r²SCAN predicts that HgTe (space group F-43m, cubic) (remark: without LO-TO splitting) has a highest optical phonon frequency at Γ of 101 cm^-1. In experiments on HgTe (zinc blende, F-43m), the highest zone-centre phonon is 116 cm⁻¹ (film, 1.5 K, resonant Raman scattering).
MACE-MPA-0+D3(BJ) (machine-learned potential) gives Sn2ZnO3 (space group P4/nmm) (remark: without LO-TO splitting) a highest optical phonon frequency at Γ of 522 cm^-1.
EAM (force field) gives Pd2AgCu (space group Fm-3m, cubic) (remark: without LO-TO splitting) a highest optical phonon frequency at Γ of 186 cm^-1.
PET-OMat-S (machine-learned potential) gives rutile SnO2 (ε = -3% along [001], all other strain components zero) (remark: without LO-TO splitting) a highest optical phonon frequency at Γ of 740 cm^-1. In experiments on unstrained SnO2 (rutile (cassiterite), P42/mnm), the highest zone-centre phonon is 773 cm⁻¹ (Raman).
PBEsol gives hexagonal delafossite ScCuO2 (biaxial ε∥ = +1.2%, (10-10) plane) (remark: without LO-TO splitting) a highest optical phonon frequency at Γ of 714 cm^-1.
SevenNet-0 (machine-learned potential) gives SnPb4Ge5 (space group I-4m2) (remark: without LO-TO splitting) a highest optical phonon frequency at Γ of 181 cm^-1.
PET-MAD-S 1.6 (machine-learned potential) gives wurtzite SiGe ([1-100] axis strained uniaxially by -2.25%) (remark: without LO-TO splitting) a highest optical phonon frequency at Γ of 418 cm^-1. As measured, Si0.5Ge0.5 (diamond-type random alloy, Fd-3m) has a highest zone-centre phonon of 490 cm⁻¹ (film, 300 K, Raman scattering).
MACE-MPA-0 (machine-learned potential) gives In2Ga2AsSb3 (space group R3m, rhombohedral) (remark: without LO-TO splitting) a highest optical phonon frequency at Γ of 215 cm^-1.
PET-OMAD-S+D3(BJ) (machine-learned potential) predicts that O1-NiO2 (biaxial ε∥ = -1.5%, (0001) plane) (remark: without LO-TO splitting) has a highest optical phonon frequency at Γ of 659 cm^-1.
GFN1-xTB (tight binding) gives InGaPAs (space group P-4m2, tetragonal) (remark: without LO-TO splitting) a highest optical phonon frequency at Γ of 358 cm^-1.
r²SCAN predicts that RuO2 (space group P42/mnm, tetragonal) (remark: without LO-TO splitting) has a highest optical phonon frequency at Γ of 711 cm^-1. Measurements on it find a highest zone-centre phonon of 715 cm⁻¹ (rutile, B2g, highest of Raman-active modes only, Raman scattering).
MACE-MPA-0 (machine-learned potential) predicts that Ir4GeSi (space group P-6m2, hexagonal) (remark: without LO-TO splitting) has a highest optical phonon frequency at Γ of 281 cm^-1.
PBE+D3(BJ) predicts that MgCl2 (space group Fm-3m, cubic) (remark: without LO-TO splitting) has a highest optical phonon frequency at Γ of 219 cm^-1.
MACE-MPA-0 (machine-learned potential) gives IrCu (space group Cmmm, orthorhombic) (remark: without LO-TO splitting) a highest optical phonon frequency at Γ of 211 cm^-1.
PBE gives TaC (space group F-43m) (remark: without LO-TO splitting) a highest optical phonon frequency at Γ of 629 cm^-1.
MACE-MPA-0 (machine-learned potential) predicts that Re3Ir5 (space group Pmm2) (remark: without LO-TO splitting) has a highest optical phonon frequency at Γ of 180 cm^-1.
MEAM (force field) gives CoFe (space group P-6m2, hexagonal) (biaxial ε∥ = -0.5%, (0001) plane) (remark: without LO-TO splitting) a highest optical phonon frequency at Γ of 310 cm^-1.
r²SCAN gives Pb2SSe (space group P3m1, trigonal) (remark: without LO-TO splitting) a highest optical phonon frequency at Γ of 206 cm^-1.
PBE predicts that SiO2 (space group P6322, hexagonal) (external pressure of 4 GPa) (remark: without LO-TO splitting) has a highest optical phonon frequency at Γ of 1274 cm^-1. In the lab, SiO2 (P42/mnm) at ambient pressure shows a highest zone-centre phonon of 966.2 cm⁻¹ (Raman).
MACE-MPA-0 (machine-learned potential) gives Cu2AlGaO4 (space group P-3m1) (remark: without LO-TO splitting) a highest optical phonon frequency at Γ of 724 cm^-1.
SevenNet-l3i5 (machine-learned potential) gives BaFCl (space group P4/nmm, tetragonal) (with the lattice vectors of SrFCl) (remark: without LO-TO splitting) a highest optical phonon frequency at Γ of 336 cm^-1.
PBEsol predicts that a two-dimensional (2D) nanosheet of FeSe (ε_biax = +1.5% in plane) (remark: doubtful; without LO-TO splitting) has a highest optical phonon frequency at Γ of 338 cm^-1.
PBE+D3(BJ) predicts that AlSb (space group F-43m) (remark: without LO-TO splitting) has a highest optical phonon frequency at Γ of 317 cm^-1. Experiment gives it a highest zone-centre phonon of 319 cm⁻¹ (infrared reststrahlen reflectivity).
PBE+D3(BJ) predicts that ReSSe (space group P-6m2, hexagonal) (remark: without LO-TO splitting) has a highest optical phonon frequency at Γ of 342 cm^-1.
PBEsol predicts that fluorite-type CoSi2 (ε = -3% along [111], all other strain components zero) (remark: without LO-TO splitting) has a highest optical phonon frequency at Γ of 377 cm^-1.
PBE predicts that HfSiO4 (space group I41/amd) (+3.6% uniaxial strain along [100]) (remark: without LO-TO splitting) has a highest optical phonon frequency at Γ of 966 cm^-1. In the lab, unstrained HfSiO4 (I41/amd) shows a highest zone-centre phonon of 1018 cm⁻¹ (Raman spectroscopy).
PBEsol predicts that MgZn2O3 (space group I-4m2, tetragonal) (biaxial ε∥ = -0.5%, (100) plane) (remark: without LO-TO splitting) has a highest optical phonon frequency at Γ of 581 cm^-1.
vdW-DF2 gives Mg2Si (space group Fm-3m, cubic) (remark: without LO-TO splitting) a highest optical phonon frequency at Γ of 270 cm^-1. Experiment gives Mg2Si (Fm-3m) a highest zone-centre phonon of 266.9 cm⁻¹ (300 K, infrared-active TO mode).
PBEsol predicts that ZrGeSi2O8 (space group Pm, monoclinic) (remark: without LO-TO splitting) has a highest optical phonon frequency at Γ of 876 cm^-1.
PBEsol predicts that Ru4GeSi3 (space group R3, rhombohedral) (biaxial ε∥ = +2%, (0001) plane) (remark: without LO-TO splitting) has a highest optical phonon frequency at Γ of 415 cm^-1.
PBE predicts that CuPt-ordered InGaP2 (space group R3m, rhombohedral) (+1.5% (0001) biaxial strain, out-of-plane dimension fixed) (remark: without LO-TO splitting) has a highest optical phonon frequency at Γ of 328 cm^-1. As measured, unstrained InGaP2 (alloy, F-43m) has a highest zone-centre phonon of 372 cm⁻¹ (infrared transmission).
LDA gives hexagonal CdSe ([11-20] axis strained uniaxially by -1.5%) (remark: without LO-TO splitting) a highest optical phonon frequency at Γ of 193 cm^-1.